Li4WO5 [I4, No. 79] | HSE06 hybrid DFT | computed band gap Eg: 4.96 eV [experiment: Li4WO5 (P-1): optical gap = 4.12 eV (powder, absorption onset in UV-Vis diffuse reflectance)]
SbSeBr [Pnma, No. 62] | HSE06 hybrid DFT | computed band gap Eg: 1.85 eV [experiment: band gap = 1.84 eV (SbSI type)]
Bi2Sn2Se5 [C2/m, No. 12] | HSE06 hybrid DFT | computed band gap Eg: 0.43 eV
LiLaS2 [P2/m, No. 10], spin polarization neglected | r²SCAN+rVV10 | computed band gap Eg: 2.88 eV
Ti(SeO3)2 [P2_1/c, No. 14] | HSE06 hybrid DFT | computed band gap Eg: 4.03 eV
Li2Tl2SiO4 [P2_1, No. 4] | HSE06 hybrid DFT | computed band gap Eg: 2.43 eV
Ag2GeWO6 [R3, No. 146] | DD-r²SCANH with spin-orbit coupling | computed band gap Eg: 3.05 eV
CaCuSb [P-62m] | r2SCAN meta-GGA | computed band gap Eg: 0.00 eV